Within HSE06 hybrid DFT, Mg₂H₃(BH₄) (space group No. 5) is found to have an atomic volume of 12.6 Å^3/atom. LiCu₃S₂ (space group No. 160) (non-spin-polarized) was studied in r2SCAN+rVV10, where its atomic volume equals 13.9 Å^3/atom. Within r2SCAN meta-GGA, W7Os3B2C6 (space group P-6m2) is found to have an atomic volume of 10.9 Å^3/atom. In the lab, Ca2Co2O5 (Pbcm) shows a volume of 12.01 Å³/atom (300 K, diffraction). brownmillerite Ca₂Co₂O₅ (space group No. 46) was studied in r2SCAN meta-GGA, where its atomic volume equals 11.8 Å^3/atom.